Computed values

r²SCAN predicts that CsH4MnO2F4 in C2/c, no. 15 has a largest spin moment on one atom of 3.673 μB.
HISS gives the (001) face of MnTiF6 in Fm-3m, no. 225 (7.9 Å slab) a largest spin moment on one atom of 4.403 μB.
r2SCAN+rVV10 predicts that the (11-20) surface of Mg2NiO3 in P-3m1 (8.9 Å film) has a largest spin moment on one atom of 1.665 μB.
PBEsol+SOC predicts that the (001) face of LaCrS3 in Pnma, no. 62 (6.5 Å slab) has a largest spin moment on one atom of 2.912 μB and a largest orbital moment on one atom, in size of 0.024 μB.
WC predicts that MnAuO3 in P-1, no. 2 (remark: not the ground state) has a largest spin moment on one atom of 3.592 μB.
HSE gives the (010) face of ErSeO3Cl in Pnma, no. 62 (10.4 Å slab) a largest spin moment on one atom of 2.957 μB.
EV93 gives Na2MnTeO6 in R3, no. 146 a largest spin moment on one atom of 2.778 μB.
HSE predicts that the (100) face of Rb2VCl3F in Immm, no. 71 (6.3 Å slab) (remark: not the ground state) has a largest spin moment on one atom of 2.366 μB.
r2SCAN+rVV10 predicts that Ba2NiTe4O10Cl2 in P-1, no. 2 has a largest spin moment on one atom of 1.641 μB.
r²SCAN predicts that K2BaCuN6O12 in Fmmm, no. 69 has a largest spin moment on one atom of 0.554 μB.
HISS gives K2MnHgCl6 in P-1, no. 2 (remark: not the ground state) a largest spin moment on one atom of 4.619 μB.
r2SCAN+D3(BJ) gives the (100) face of ZnVO3 in Pnma, no. 62 (5.1 Å slab) a largest spin moment on one atom of 0.789 μB.
EV93 gives Cu3Mo2O9 in P-1, no. 2 (remark: doubtful: the moment doesn't fit the electron count, so bands are partly filled on this k-mesh) a largest spin moment on one atom of 0.559 μB. When Cu3Mo2O9 (monoclinic P2_1/m, P21/m) is measured, the ordered moment is 0.69 μB (for Cu, 1.6 K, neutron powder diffraction).
OFR2 gives VOF2 in Pnn2, no. 34 a largest spin moment on one atom of 1.016 μB.
GGA-PBEsol gives CsErS2 in R-3m a largest spin moment on one atom of 2.782 μB.
r2SCAN+rVV10 gives Sc2MnS4 in C2/m, no. 12 a largest spin moment on one atom of 4.415 μB. Measurements on Sc2MnS4 (cubic spinel, Fd-3m) find an ordered moment of 5.27 μB (single crystal, for Mn, 1.38 K, single-crystal neutron diffraction refinement).
DFT-LDA predicts that NiC2N2S2 in C2/m has a largest spin moment on one atom of 1.050 μB. Experimentally, it has an ordered moment of 1.75 μB (for Ni, at 1.5 K, by neutron diffraction, on a powder).
MS1 gives EuHBr in P4/nmm a largest spin moment on one atom of 6.641 μB.
GGA-PBEsol gives the (100) surface of CuNb2O6 in P-1 (7.3 Å film) (remark: not the ground state) a largest spin moment on one atom of 0.591 μB.
PBEsol+SOC gives huntite-type TmAl3B4O12 (remark: doubtful) a largest spin moment on one atom of 1.630 μB and a largest orbital moment on one atom, in size of 2.815 μB.
r²SCAN gives V2Ti2O7 in C2/m, no. 12 a largest spin moment on one atom of 1.628 μB.
mBEEF gives α-NiMoO4 a largest spin moment on one atom of 1.655 μB. When it is measured, the ordered moment is 1.62 μB (for Ni, 1.5 K, neutron powder diffraction).
HSE predicts that CaMgCo3O8 in Cm, no. 8 has a largest spin moment on one atom of 0.928 μB.
HISS gives the (010) surface of CuGeO3 in P21/c (10.1 Å film) a largest spin moment on one atom of 0.788 μB.
TM gives SrNi2F6 in C2/m, no. 12 a largest spin moment on one atom of 1.729 μB.
HSE12 predicts that the (100) surface of VBiO3 in Pnma (5.6 Å film) has a largest spin moment on one atom of 1.482 μB.
DFT-LDA gives Mg2VBr6 in C2/m, no. 12 a largest spin moment on one atom of 2.530 μB.
GGA-PBEsol gives the (110) face of Tl2ReCl2Br4 in C2/m, no. 12 (23.0 Å slab) (remark: not the ground state) a largest spin moment on one atom of 1.858 μB.
TM gives Mg2CrAl3S8 in R-3m, no. 166 a largest spin moment on one atom of 2.890 μB.
HSE gives TiMn2O6 in P-31m, no. 162 (remark: not the ground state) a largest spin moment on one atom of 2.706 μB.
CAM-B3LYP gives substitutional tellurium on the iodine site (TeI) (site 2 of 3) in Zr2I5Cl in Amm2, no. 38 (5% Te-doped) a largest spin moment on one atom of 0.233 μB.
HSE predicts that tetragonal GdNbO4 has a largest spin moment on one atom of 6.946 μB.